Computed values

ZrRhCuSn (F-43m) by r2SCAN meta-GGA -> interband imaginary permittivity ε″ at 0.5 eV 0.01, interband imaginary permittivity ε″ at 0.75 eV 0.02, interband imaginary permittivity ε″ at 1 eV 1.7, interband imaginary permittivity ε″ at 1.25 eV 48, interband imaginary permittivity ε″ at 1.5 eV 39, interband imaginary permittivity ε″ at 2 eV 16
Mn6Co5Ni (Immm) by r2SCAN meta-GGA -> ⟨V_Bader⟩(Mn) 10.6 Å^3, ⟨V_Bader⟩(Co) 12.6 Å^3, ⟨V_Bader⟩(Ni) 12.9 Å^3
SrLaSi3 (Cmcm) by r2SCAN meta-GGA -> average interband ε₂ between 800 and 2500 nm 32
tungsten diboride (Pmmn) by r2SCAN meta-GGA -> product of resistivity and electron mean free path along the least favourable axis 21.9 ×10⁻¹⁶ Ω m²
La4PdIn (F-43m) by r2SCAN meta-GGA -> stiffness coefficient c11 67.9 GPa, stiffness coefficient c12 34.7 GPa, stiffness coefficient c44 15.6 GPa
Cs3RbAg2As2 (Pm) by r²SCAN+rVV10 -> ΔH_f -0.48 eV per atom
KSrFeAmO6 (F-43m) by r²SCAN+U -> formation energy relative to the convex hull 45 meV/atom, mass per unit volume 6.49 g/cm3, formation energy per atom including spin-orbit coupling -2.405 eV per atom
Rb2TlFeCl6 (R-3m) by HSE06 hybrid DFT -> highest Fe on-site moment magnitude within atom-centered spheres 4.09 μ_B
Fe3Rh2Pt3 (Immm) by r2SCAN meta-GGA -> density of states at the Fermi energy 0.65 per eV per atom
SrNi2TeO6 (R3) by r²SCAN+U -> K/μ 2.28, P-wave velocity V_P 6.06 km s⁻¹, shear sound velocity 3.19 km s⁻¹, v_m 3.56 km s⁻¹, Debye temperature (Θ_D) 463 K, minimum lattice contribution to the thermal conductivity 1.3 W/m-K
MoRh4 (I4/m) by r2SCAN meta-GGA -> cell volume per atom 14.0 Å3/atom
ZrAg2 (Cmcm) by r2SCAN meta-GGA -> ΔH_f -0.06 eV per atom
C4H8CdF4MoN2O4 (P3221) by r²SCAN+rVV10 -> stiffness coefficient c11 58.9 GPa, stiffness coefficient c12 28.3 GPa, stiffness coefficient c13 16.1 GPa, stiffness coefficient c33 24.2 GPa, stiffness coefficient c44 10.1 GPa, stiffness coefficient c14 0.9 GPa
Ba2YWO6 (P42/m) by r²SCAN+U shifted to the HSE06 gap -> long-wavelength refractive index 2.25, high-frequency dielectric constant 5.05, index of refraction at 589 nm 1.94, optical anisotropy Δn in the long-wavelength limit 0.071, birefringence at 589 nm 0.242, threshold energy for direct absorption of 1 per micrometer 1.56 eV
La2YRh4Sn3 (P-4m2) by r2SCAN meta-GGA -> N_5d(E_F) of La in states/(eV·La atom) 0.76, N_4f(E_F) of La in states/(eV·La atom) 0.085, N_4d(E_F) of Y in states/(eV·Y atom) 0.62, N_4d(E_F) of Rh in states/(eV·Rh atom) 0.45, N_5s(E_F) of Sn in states/(eV·Sn atom) 0.033, N_5p(E_F) of Sn in states/(eV·Sn atom) 0.43
AgRu2(P2O7)2 (P-1) by r2SCAN meta-GGA -> O 2p orbital occupancy per atom 4.8, O 2p-band center vs. E_F (occupied states) -5.25 eV
DyEr2In3Te6 (C2/m) by r²SCAN+rVV10 -> D(E_F) with spin-orbit interaction 0.016 per eV per atom
La2Pt2Te (P4/mbm) by r²SCAN+rVV10 -> hyperbolic window width 0.00 eV, average interband ε₂ between 800 and 2500 nm 25
ZnGaCr4Se8 (F-43m) by HSE06 hybrid DFT -> calculated energy band gap 0.00 eV
Sr3NiInO6 (C2/c) by r²SCAN+U -> ΔH_f -2.41 eV per atom
U2Co3Al9 (Cmcm) by r2SCAN meta-GGA -> magnitude of the spin contribution to the uranium magnetic moment in the presence of SOC 1.98 μ_B
La2Zr2O5Te2 (I4/mmm) by r²SCAN+rVV10 -> electron effective mass for density of states calculations 1.7 m₀, CB effective density of states at 300 K 5.5e+19 cm⁻³, energy distance from the lowest conduction band to the next 0.03 eV, valence-band hole effective mass 0.57 m₀, hole density-of-states effective mass 1.9 m₀, N_v at 300 K 6.4e+19 cm⁻³
C6H15BrN2O4 (P21) by r²SCAN+rVV10 -> cell volume per atom 9.3 Å3/atom; vs expt.: volume 9.84 Å³/atom (299 K, diffraction)
RhTaO4 (Cmmm) by r2SCAN meta-GGA -> cell volume per atom 11.2 Å3/atom
Ti2Ta4Al3C3 (C2/c) by r2SCAN meta-GGA -> stiffness coefficient c46 0.2 GPa
Au4Ga3Sn3 (P3m1) by r2SCAN meta-GGA -> stiffness coefficient c11 106 GPa, stiffness coefficient c12 73.5 GPa, stiffness coefficient c13 61.4 GPa, stiffness coefficient c33 128 GPa, stiffness coefficient c44 19.7 GPa, stiffness coefficient c14 -1.5 GPa
Rb5Au2I (I4/mcm) by r2SCAN meta-GGA -> total spin magnetic moment with spin-orbit coupling 0.78 μB per formula unit
Y2Zn2In3 (Cmcm) by r2SCAN meta-GGA -> interband imaginary permittivity ε″ at 0.5 eV 32, interband imaginary permittivity ε″ at 0.75 eV 32, interband imaginary permittivity ε″ at 1 eV 38, interband imaginary permittivity ε″ at 1.25 eV 33, interband imaginary permittivity ε″ at 1.5 eV 26, interband imaginary permittivity ε″ at 2 eV 28
Heusler LiAg2Sn (Fm-3m) by r2SCAN meta-GGA -> interband imaginary permittivity ε″ at 0.5 eV 30, interband imaginary permittivity ε″ at 0.75 eV 19, interband imaginary permittivity ε″ at 1 eV 6.6, interband imaginary permittivity ε″ at 1.25 eV 3.1, interband imaginary permittivity ε″ at 1.5 eV 1.8, interband imaginary permittivity ε″ at 2 eV 4.0
Ge2Br3Cl (C2/m) by r²SCAN+rVV10 -> energy offset between the first and second valence bands 0.25 eV
CaCePd2P2 (P-3m1) by r2SCAN meta-GGA -> magnetic moment per atom 0.00 μB per atom
Nb4Zn (C2/m) by r2SCAN meta-GGA -> CIELAB lightness 83, CIELAB a* (+ red, − green) -1, b* value 5, chroma C* 5